DFT results

Formula; Symmetry; System; Theory; Remark; Result; experiment
In4N3As; Pmm2; -; HSE06; -; computed bandgap 0.00 eV; -
Na2HgTe2; I4/mmm; -; r2SCAN+D3(BJ); -; ΔEf -0.69 eV atom⁻¹; -
ordered Sn0.2Ge0.8; Imma; -; PET-OMat-S (machine-learned potential); -; Debye temperature (elastic) 279.4 K; -
MgLaCuP2; P3m1; biaxial ε∥ = -1.6%, (11-20) plane; PBEsol; doubtful; static dielectric constant 21.2; -
InGa6Sb7; R3m; -; revPBE0+SOC; -; computed bandgap 0.82 eV; -
Bi2Sb2S2TeSe3; Cm; -; rVV10; -; "VRH shear modulus G 20.81 GPa; VRH Young's modulus 52.34 GPa; largest normal-mode wavenumber at the simulation cell's Brillouin-zone center 229.2 1/cm; alloy formation enthalpy from the C2/m parent compounds BiSbSTe2 and BiSbSSe2 -8.830 meV/atom; Poisson's ratio (Hill) 0.257"; -
ZrPtAg2; Cmcm; in the unit cell of ZrPtPd2; HISS; -; D(E) averaged from about 0.2 eV below to about 0.2 eV above EF 0.440 states/eV per atom; -
Rb2MgC2O6; R-3m; -; TPSS; -; ΔEf -1.87 eV atom⁻¹; -
D03 Fe3Ge; -; biaxial ε∥ = +3%, (110) plane; WC; -; net magnetization 1.46 Bohr magnetons per atom; unstrained Fe3Ge (Fm-3m): saturation moment per atom = 1.323 μB (saturation magnetisation)
SrLa2SnO6; R-3; [11-20] axis strained uniaxially by -1.5%; PET-OMat-S (machine-learned potential); -; V/N 16.1 Å^3/atom; -
Zn5Se2S2Te; Imm2; -; Stillinger-Weber (force field); -; "VRH shear modulus G 33.41 GPa; VRH Young's modulus 88.16 GPa; largest normal-mode wavenumber at the simulation cell's Brillouin-zone center 431.6 1/cm; alloy formation enthalpy from the Imm2 parent compounds Zn5Se4Te and Zn5S4Te 2.647 meV/atom; Poisson's ratio (Hill) 0.319; polycrystalline longitudinal elastic wave velocity vl 5.058 km/s"; -
ordered Mg0.5Hg0.5S; R-3m; -; HSE06; -; "cell parameter a 3.967 Å; lattice parameter c 21.45 Å; calculated density 4.926 g/cc; ⟨dNN⟩ 2.391 Å; distance from sulfur to the closest atom in its first coordination shell 2.317 Å; first-shell S bond distance (max.) 2.613 Å"; -
Cd5Cu; P4/mmm; -; PET-MAD-S 1.6 (machine-learned potential); -; V/N 19.4 Å^3/atom; -
MoFeCoSi; F-43m; -; PET-OMat-S (machine-learned potential); -; "VRH shear modulus G 59.88 GPa; VRH Young's modulus 165.5 GPa; single-crystal elastic constant C11 278.2 GPa; single-crystal elastic constant C12 210.5 GPa; single-crystal elastic constant C44 87.75 GPa; Poisson's ratio (Hill) 0.382"; -
Ti2Si; P63/mmc; -; PBEsol; -; V/N 14.7 Å^3/atom; -
K2N3Br; P4/mbm; -; PBEsol; -; K0 20 GPa; -
KLaHf2O6; P4/mmm; -; r²SCAN; doubtful; CBM effective mass 0.62 m0; -
YCoZnAl2; I4mm; -; HSE06; -; lowest zone-center optical phonon frequency (negative if imaginary) 96.18 1/cm; -
indium(III) arsenate; I41/a; -; r²SCAN; without LO-TO splitting; highest phonon wavenumber at q = 0 (without LO–TO splitting) 812 1/cm; -
Ga2S2Se; Imm2; -; PBEsol; -; ΔEf -0.64 eV atom⁻¹; -
Rb3TaS2Se2; Fmm2; -; EV93; -; orientationally averaged effective hole mass (harmonic average) 1.643 m0; -
Cs3KAuI2Cl; Pm; -; HSE06+BSE; -; binding energy E_bind of the lowest momentum-direct exciton 1.459 eV; -
CsBaSb; P4/nmm; -; PBEsol; -; V/N 50.3 Å^3/atom; -
Zr3TiO; Pm-3m; -; HSE06; -; "Poisson's ratio (Hill) 0.246; polycrystalline longitudinal elastic wave velocity vl 6.405 km/s; S-wave velocity of the polycrystalline material 3.715 km/s; Debye temperature (elastic) 470.1 K"; -
MnPdNi10; C2/m; -; MACE-MPA-0 (machine-learned potential); without LO-TO splitting; highest phonon wavenumber at q = 0 (without LO–TO splitting) 274 1/cm; -
BaHgS2; R-3m; -; evGW0@r2SCAN; -; computed bandgap 4.45 eV; -
Li3Ta2NbO9; Cmmm; -; PBEsol; -; "lowest zone-center optical phonon frequency (negative if imaginary) -215.5 1/cm; direction-averaged optical dielectric constant 5.417; n∞ (orientational average) 2.327"; -
Mo6RuNi; Pm-3; -; MACE-MPA-0 (machine-learned potential); -; "VRH shear modulus G 86.61 GPa; VRH Young's modulus 234.6 GPa; single-crystal elastic constant C11 425.5 GPa; single-crystal elastic constant C12 189.4 GPa; single-crystal elastic constant C44 70.26 GPa; Poisson's ratio (Hill) 0.354"; -
Pt2ZnGa2; P-3m1; -; r²SCAN; without LO-TO splitting; highest phonon wavenumber at q = 0 (without LO–TO splitting) 221 1/cm; -
CdZnSi2SbP3; P1; at 4 GPa; HSE06; -; computed direct gap Eg,dir 1.536 eV; -
AsOBr; P4/nmm; on the lattice of SbOBr; HSE06+D3(BJ); -; computed bandgap 1.68 eV; -
SrAu2O2; I41/amd; -; r2SCAN+D3(BJ)-ATM; -; "direction-averaged optical dielectric constant 6.222; n∞ (orientational average) 2.494"; -